First-principles data

Calculations on Ru1 Si1 Zr1 (Ima2, No. 46) with r2SCAN+SOC (remark: doubtful: it includes the strain energy of another functional's geometry) yield a ΔE relative to P-62m of -5.36 meV atom⁻¹.
With GGA-PBEsol, we obtain for Ti4AlN3 MAX phase ((10-10) plane strained biaxially by +1%) a volume of 11 Å3/atom. In experiments on unstrained Ti4AlN3 (P63/mmc), the volume is 11.33 Å³/atom (diffraction).
With HSE06 hybrid DFT, we obtain for B2 RhAl (Pm-3m) (-2% biaxial strain in the (110) plane) a calculated band gap of 0.0 eV.
With MS0, we obtain for Cu1 F6 Sb1 (R-3, No. 148) a mean density of states in a window of roughly ±0.2 eV centred on EF of 0.367 states/eV per atom and a maximum site-projected spin moment of 0.171 μ_B.
With SCAN, we obtain for Br6 Cd1 Pb2 (P-31m, No. 162) (uniaxially strained by -1.5% along [11-20]) a calculated band gap of 3.1 eV.
Calculations on Co5 Mn3 (Pmm2, No. 25) with GGA-PBEsol yield a volume of 10 Å3/atom.
With SCAN+rVV10, we obtain for Cr1 N5 Ti4 (I4/mmm, No. 139) a total magnetic moment per atom of 0.2 μB/atom.
Calculations on Au9 Cu2 Mn1 (P4/mmm, No. 123) with DFT-LDA (remark: doubtful: it includes the strain energy of another functional's geometry) yield a ΔEf of 0.0 eV atom⁻¹.
Calculations on Si1 Te2 (Pa-3, No. 205) (uniaxially strained by +0.8% along [111]) with r2SCAN meta-GGA yield a volume of 26 Å3/atom.
Calculations on ordered TaGa0.75Al0.25 (Pmm2, No. 25) with MS-B86bl yield a volume of 16 Å3/atom.
With MACE-MPA-0 (machine-learned potential), we obtain for ordered Mg0.5Cd0.5GeP1.5As0.5 (P1, No. 1) an incompressibility of 65 GPa.
Calculations on a two-dimensional crystal of ordered Hf0.75Ti0.25S2 (both in-plane lattice constants changed by -3%) with HSE06 hybrid DFT yield an ionization potential (IP) of 6.6 eV.
Calculations on S3 Sr1 (P-421m, No. 113) with r2SCAN meta-GGA yield an average electron effective mass of 0.65 m_0.
With evGW@r2SCAN, we obtain for O4 Pt1 Se1 (Cmcm, No. 63) (P = 7.5 GPa) a calculated band gap of 2.0 eV.
With GGA-PBEsol, we obtain for Au1 Co2 Fe2 Ga2 Ni1 (P-4m2, No. 115) a ΔEf of -0.1 eV atom⁻¹.
Calculations on Hf5 Ni3 (P4/mmm, No. 123) with SevenNet-0 (machine-learned potential) yield a lowest zone-center optical phonon frequency (negative if imaginary) of 30.02 1/cm.
Calculations on B20-type MnGe (uniaxially strained by +1.5% along [001]) with r2SCAN meta-GGA yield a mean density of states in a window of roughly ±0.2 eV centred on EF of 0.426 states/eV per atom, a spin polarisation near the Fermi level of -12.57 % and a maximum site-projected spin moment of 2.552 μ_B. In experiments on unstrained MnGe (B20 cubic, P213), the ordered moment is 1.83 μB (for Mn, 10 K, neutron powder diffraction).
With GGA-PBEsol, we obtain for Bi1 Pb1 Rb1 (P63mc, No. 186) a ΔEf of -0.2 eV atom⁻¹.
With GGA-PBEsol, we obtain for Ti3CrB4 (R-3m) a mean density of states in a window of roughly ±0.2 eV centred on EF of 0.404 states/eV per atom.
Calculations on Bi1 O6 Sb1 Sr2 (C2/m, No. 12) with DFT-LDA (remark: doubtful: it includes the strain energy of another functional's geometry) yield a ΔEf of -2.4 eV atom⁻¹.
Calculations on As1 Ca1 Pt2 (I-42d, No. 122) with BEEF-vdW yield a mean density of states in a window of roughly ±0.2 eV centred on EF of 0.392 states/eV per atom.
With MACE-MPA-0 (machine-learned potential), we obtain for Ag1 As1 Au2 S4 (Pmn21, No. 31) (remark: without LO-TO splitting) an ω_max(Γ) of 310 1/cm.
With PET-OMat-S (machine-learned potential), we obtain for Fe5 Hf1 (F-43m, No. 216) ((001) plane strained biaxially by -1%) a volume of 13 Å3/atom.
With HSE06+D3, we obtain for Li1 O2 Sb1 (P21/m, No. 11) a ⟨dNN⟩ (Sb site, 3-fold coordination) of 2.042 Å.